Simulation summary

* Lu2AsN2 (space group I4/mmm), at 2 GPa: DFT (PBEsol) mean atomic volume 15.9 Å3/atom
* SiGe (space group Imm2, orthorhombic): DFT-LDA theoretical minimum vertical band gap 1.089 eV
* Fe$_{2}$CoPt$_{3}$Ni$_{2}$ (space group Pmm2, orthorhombic): AM05 DOS near E$_{F}$ (about ±0.2 eV) 0.720 states/eV per atom, spin polarisation near the Fermi level -47.60 %, maximum local spin moment 3.037 Bohr magnetons
* D0a Cu$_{3}$Al: SevenNet-0 (machine-learned potential) mean atomic volume 12.4 Å3/atom
* PbAl2HfO6 (space group P4/mmm), at 2 GPa: HSE06@PBE theoretical bandgap energy 3.48 eV
* Ba$_{2}$BiTaO$_{6}$ (space group R-3, rhombohedral), (0001)-plane biaxial strain: +1%: revTPSS theoretical bandgap energy 2.53 eV; vs observed: Ba2BiTaO6 (R-3): band gap 3.2 eV (film, 40 nm, optical absorption)
* K3LuI6 (space group Fm-3m): DFT (PBE) enthalpy of formation -1.48 eV per atom
* L12 LiAl$_{3}$: r2SCAN meta-GGA DOS near E$_{F}$ (about ±0.2 eV) 0.292 states/eV per atom, average band velocity magnitude at E$_{F}$ 12.59 10⁵ m/s
* PtS (space group P4$_{2}$/mmc, tetragonal), (001)-plane biaxial strain: +2%: PW91 E$_{strain}$ 7.008 meV/atom, average of the two in-plane principal stresses (tension taken as positive) 3.003 GPa
* Al$_{2}$PAs (space group R3m, rhombohedral), (0001)-plane biaxial strain: -0.5%: GFN1-xTB (tight binding) E$_{strain}$ 0.498 meV/atom, average of the two in-plane principal stresses (tension taken as positive) -0.755 GPa
* HfMoP$_{2}$ (space group Imm2, orthorhombic), ε = -3.6% along [100], all other strain components zero: DFT (PBE) mean nearest-neighbour distance 2.478 Å, minimum first-shell distance around Hf 2.565 Å, longest Hf–X distance (X = first-shell neighbor) 2.598 Å
* PbSi5 (space group P3m1): SevenNet-0 (machine-learned potential) (remark: doubtful: it relaxed to a cell whose proportions differ from the given one's by over 8%) c$_{11}$ 88.33 GPa, c$_{12}$ 38.54 GPa, c$_{13}$ 39.64 GPa, c$_{33}$ 75.13 GPa, c$_{44}$ -0.88 GPa
* SSb<sub>2</sub>SeTe (space group R3m, #160), biaxially strained by +0.75% in the (0001) plane: B3LYP (remark: doubtful: the step to a band edge, which was taken from another method's bands, may not hold here) theoretical bandgap energy 0.99 eV
* Ta5VC2N4 (space group Cm): DFT (PBE) ⟨d$_{NN}$⟩ (V site, 3-fold coordination) 1.956 Å
* tetragonal perovskite BaTiO$_{3}$: DFT-LDA conduction-band effective mass 0.56 m_e; vs observed: electron mass 6.5 m_e
* Mn$_{2}$SiO$_{4}$ (space group Fd-3m, cubic): rSCAN (remark: not the ground state) maximum local spin moment 4.520 Bohr magnetons; vs observed: Mn2SiO4 (tephroite, Pnma): ordered moment 2.56 μB (single crystal, for Mn, 20 K, M1 site, antiferromagnetic component, in applied magnetic field, polarized neutron diffraction)